| Formula | Space group | experimental value | Theory | Calculated band-gap energy [eV] |
|---|---|---|---|---|
| LaAuAs | P4/nmm | - | r2SCAN meta-GGA | 0.00 |
| CaHfF6 | Fm-3m | - | r2SCAN meta-GGA | 8.25 |
| Na3AuS2 | R-3c | - | HSEsol | 3.43 |
| orthorhombic PbBr2 | - | band gap 4.1 eV (8 K, two-photon excitation spectroscopy) | DD-r²SCANH with spin-orbit coupling | 3.94 |
| Cs2Sr2BiAs | P4mm | - | HSE06 hybrid DFT | 1.53 |
| PdAu2O4 | I41/a | - | r²SCAN+rVV10 | 0.31 |
| RbSr2Tl | Fm-3m | - | HSE06 hybrid DFT | 0.14 |
| Rb2Cu2ZrS4 | C2/m | - | HSE06 hybrid DFT | 0.81 |
| Sr2C3ON4(CO3) | P1 | - | HSE06 hybrid DFT | 3.75 |
| Y4CO2Se2 | R-3m | - | r2SCAN meta-GGA | 0.89 |
| Co3Ni2Rh | C2/m | - | r²SCAN+rVV10 | 0.00 |
| Rb2CdSiTe4 | I-42m | - | HSE06 hybrid DFT | 1.87 |
| LiSnF3 | P63mc | - | HSE06+D3 | 5.45 |
| BaPbBr4 | P-1 | - | r²SCAN+rVV10 | 3.90 |
| LaBS3 | Pna21 | band gap 2.9 eV (powder, diffuse reflectance) | HSEsol | 3.35 |
| K2PtAs2 | Pnma | - | r2SCAN meta-GGA | 1.47 |
| anti-PbCl2-type Rb2Te | - | Rb2Te (phase not stated): band gap 3.3 eV | an optimally tuned hybrid with spin-orbit coupling | 3.54 |
| Li3Lu5O9 | Pc | - | HSE06 hybrid DFT | 5.93 |
| LuOI | P4/nmm | - | r²SCANh | 4.27 |
| chalcopyrite ZnSnSb2 | - | band gap 0.4 eV | HSE06 hybrid DFT | 0.58 |
| Ag2Te | P63/m | Ag2Te (P21/c): band gap 0.01 eV (absorption derived from THz-to-UV reflectivity) | DFT (PBE) | 2.64 |
| CaIn2AsP | P-3m1 | - | HSE06 hybrid DFT | 0.93 |
| γ-Ag2WO4 | - | band gap 3.21 eV (powder, diffuse reflectance) | r²SCANh | 3.03 |
| CuGaSiSe4 | I-4 | - | HSE06 with spin-orbit coupling | 2.52 |